orthorhombic SnSSe (space group Pmn21)
functional: B1WC
calculated bandgap: 1.6 eV
expt.: SnSSe (alloy, P-3m1): band gap 1.59 eV (nanostructure, diffuse reflectance)

L21 MnCo2Al, under biaxial strain of +0.75% in the (001) plane
functional: PET-OMat-S (machine-learned potential)
volume: 12 Å3/atom

Pb3Zn2S5 (space group I4/mmm)
functional: r²SCAN+rVV10
me*: 0.21 mₑ

tetragonal cadmium sulphide (space group I-4m2), cell parameters taken from MnS
functional: DFT-HSE06
me*: 0.18 mₑ
expt.: unstrained CdS (phase not stated): electron mass 0.21 m_e (weighted average over directions)

monoclinic ordered ZrSSe0.5Te0.5 (space group Pm)
functional: DFT-HSE06
me*: 1.67 mₑ

Tl4CsH5 (space group R-3m)
functional: DFT (LDA)
remark: doubtful: it includes the strain energy of another functional's geometry
E_f: 0.2 eV/atom

orthorhombic MgSnHfO4 (space group Imma)
functional: MACE-MPA-0 (machine-learned potential)
volume: 15 Å3/atom

Sc2Ti2BiSb (space group Cmcm)
functional: DFT-r2SCAN
density of electronic states g(E) within roughly 0.4 eV on either side of the Fermi level: 1.064 states/eV per atom
relative energy vs. I4mm ordering: 3.143 meV/atom

cubic AgTlVF6 (space group F-43m)
functional: SCAN
magnetic moment per atom: 0.1 Bohr magnetons per atom

tetragonal URh2Si2 (space group I4/mmm), +3.6% biaxial strain parallel to (110), zero out-of-plane strain
functional: DFT-r2SCAN
density of electronic states g(E) within roughly 0.4 eV on either side of the Fermi level: 0.554 states/eV per atom
highest spin magnetic moment among all atomic sites: 2.447 Bohr magnetons
expt.: unstrained URh2Si2 (I4/mmm): ordered moment 1.96 μB (powder, for U, 4.2 K, neutron diffraction)

C3H3BrN2O3 (space group P21/m)
functional: r²SCAN+rVV10
volume: 11 Å3/atom

triclinic C14H14Cl2N2OZn (space group P-1), under 1 GPa pressure
functional: r²SCAN+D3(BJ)
remark: doubtful
hole effective mass (harmonic mean over directions): 1.801 mₑ